Computed values

We ran r2SCAN+U on Ac₂Na₂O₁₀V₃ (I4/mmm) and found that its max. atomic moment is 0.76 μB and its energy of the lowest non-ferromagnetic order relative to the ferromagnetic state is -46 meV per magnetic atom. We ran r²SCAN on Ag₂GdPd₅ (Immm) (remark: the magnetic order is undecided) and found that its max. atomic moment is 7.00 μB, its μ0M is 0.00 T, its absolute DOS spin polarization at EF is 0.0 % and its energy of the lowest non-ferromagnetic order relative to the ferromagnetic state is -1 meV per magnetic atom. We ran r²SCAN on ScSn₄Zr (I4₁md) and found that its E_form is -0.45 eV/atom. When CsIO₆Sn (P312) is calculated with r²SCAN, the shear modulus G is 23 GPa and the modulus of elasticity in tension is 60 GPa. We ran the Hubbard-I limit (on PBEsol, with multiplets scaled to measurement) on Ba₂Ce₂O₁₁Th₃ (R3̄m) and found that its valency of the f-element ion within the Hubbard-I approximation is 3 and its VB → f electron transfer energy in the Hubbard-I limit is 6.9 eV. When Ta2NiSi2 (Immm) is calculated with r²SCAN, the calculated density is 11.37 g/cm³, the energy above the convex hull of competing phases is -37 meV atom⁻¹, the cohesive energy is 6.68 eV/atom and the DOS(EF) is 0.20 per eV per atom. When B₂Pt₃Sr (P6/mmm) is calculated with r²SCAN, the total magnetic moment per atom is 0.00 μB/atom. When BCaLiN₂ (P4/nmm) is calculated with r²SCAN, the total magnetic moment per atom is 0.00 μB/atom. We ran PBEsol+DMFT at 600 K, paramagnetic on LaO₄Pd₂ (I4₁/a) (double counting: following, kelvin: 600) and found that its PM-state E_gap (DMFT) is 0.0 eV, its mass enhancement m*/m from DFT+DMFT is 1.3, its γ per formula unit (DMFT) is 3.5 mJ/(mol K²), its maximum persistent local moment μ_loc (one Cartesian component, paramagnetic DMFT) is 0.1 μB and its largest DMFT instantaneous on-site magnetic moment (z component) is 1.04 μB. We ran r²SCAN on Mn3SiC (Cmcm) and found that its max. atomic moment is 2.42 μB, its μ0M is 1.58 T, its absolute DOS spin polarization at EF is 37 % and its energy of the lowest non-ferromagnetic order relative to the ferromagnetic state is 57 meV per magnetic atom. Experiment gives MgSb2O6 (bystromite (tetragonal), P42/mnm) a formation enthalpy of -2.007 eV/atom (powder, 298.15 K, high-temperature oxide melt solution calorimetry). When magnesium antimonate (MgSb₂O₆) (P3̄1m) is calculated with GGA-PBE, the E_form is -1.65 eV/atom. We ran r²SCAN on B₄CeRe₅ (P2/m) and found that its total magnetic moment per atom is 0.00 μB/atom. We ran DD-r2SCANH with spin-orbit coupling on Ba₅Cl₂O₉Ta₂ (P6₃/mmc) and found that its theoretical bandgap is 6.45 eV. When LaNi3O4 (Pm-3n) is calculated with GGA-PBE, the calculated density is 6.89 g/cm³, the energy above the convex hull of competing phases is 91 meV atom⁻¹, the cohesive energy is 5.37 eV/atom and the DOS(EF) is 0.37 per eV per atom. We ran r²SCAN on Cu₂LiO₃ (C2/m) and found that its calculated density is 5.37 g/cm³, its energy above the convex hull of competing phases is 42 meV atom⁻¹, its cohesive energy is 4.05 eV/atom and its DOS(EF) is 0.21 per eV per atom. We ran r²SCAN on EuTl3 (Pm-3m) and found that its shear modulus G is 17.5 GPa and its modulus of elasticity in tension is 45 GPa. When Li₄O₇V₂ (C2/m) is calculated with GGA-PBE, the calculated density is 2.22 g/cm³, the energy above the convex hull of competing phases is -3 meV atom⁻¹ and the cohesive energy is 5.40 eV/atom. We ran r²SCAN on F₆LaRb₃ (P2₁/c) and found that its calculated density is 3.80 g/cm³, its energy above the convex hull of competing phases is 44 meV atom⁻¹ and its cohesive energy is 4.65 eV/atom. When As₃Be₃CuNa₂ (Imm2) is calculated with HSEsol, the theoretical direct gap Eg^dir is 1.17 eV and the calculated density is 4.16 g/cm³. When EuI₂LaO₂ (Pmma) is calculated with the Hubbard-I limit (on PBEsol, with multiplets scaled to measurement), the charge transfer energy ΔCT from the occupied bands to the 4f shell is 2.3 eV and the lanthanide valence in the Hubbard-I approximation is 3. We ran r2SCAN+rVV10 on calcium arsenide (Ca₃As₂) (P4̄m2) and found that its cell volume per atom is 33.0 Å³ per atom. When Cu₂SiTe₄Zn (I4̄2m) is calculated with HSE06+D3, the total magnetic moment per atom is 0.00 μB/atom. When AlBe₅ (F4̄3m) is calculated with GGA-PBE, the calculated density is 2.15 g/cm³, the energy above the convex hull of competing phases is 98 meV atom⁻¹, the cohesive energy is 3.58 eV/atom and the DOS(EF) is 0.21 per eV per atom. We ran GGA-PBEsol on MnSn2F6 (P21/c) and found that its cell volume per atom is 18.0 Å³ per atom. When F₄Na₂Ni (P2₁/c) is calculated with r2SCAN+U, the calculated density is 3.44 g/cm³ and the energy above the convex hull of competing phases is 19 meV atom⁻¹. When chalcopyrite beryllium silicon nitride is calculated with HSE, the theoretical direct gap Eg^dir is 4.87 eV. When Mg3Br4Cl2 (C2/m) is calculated with HSE, the theoretical bandgap is 5.96 eV. We ran HSE on BeP2O4F4 (Cc) and found that its theoretical bandgap is 8.29 eV. We ran DD-r2SCANH with spin-orbit coupling on CuPN2 (I-42d) and found that its Eg^dir − Eg (DD-r2SCANH) is 0.29 eV. We ran GGA-PBE on Li6MnSb3 (I-4m2) and found that its E_form is -0.46 eV/atom. In the lab, InBO3 (R-3c) shows a bulk modulus of 158 GPa (synchrotron powder XRD in a diamond anvil cell at room temperature). When calcite-type indium borate (R3̄c) is calculated with r²SCAN, the bulk modulus is 174 GPa. We ran a test of r2SCAN+rVV10's magnetic order (no splitting calculated) on I₆TcV (P2₁/m) and found that its HSE06-calculated average altermagnetic (AM) splitting of opposite-spin bands is 0.000 eV.